When substitutional Cl on the O site (next to 4 Mg and 2 Ni) in orthorhombic MgNiO<sub>2</sub> (Pmmm) (sublattice concentration 1/24) is calculated with GGA-PBEsol, the substitution energy is 4.05 eV.
We ran GGA-PBEsol on a neutral Sb vacancy (site 1 of 3) in tetragonal Ir<sub>3</sub>MgSb<sub>4</sub>Sr<sub>2</sub> (P-4m2) (supercell size: 30 atoms, reference: pure elements) and found that its defect formation energy is 2.62 eV.
We ran r2SCAN+D3(BJ) on monoclinic MoReSe<sub>4</sub> (Cm) and found that its volume is 20.3 Å³/atom.
Experimentally, Mn2S4Sn (Cmmm) has a = 7.407, b = 10.475, c = 3.667 Å (single crystal, single-crystal and powder X-ray diffraction, on the paper's own axes). We ran r²SCAN on orthorhombic Mn<sub>2</sub>S<sub>4</sub>Sn (Cmmm) and found that its lattice constant a is 7.361 Å, its lattice constant b is 10.43 Å and its lattice constant c is 3.665 Å.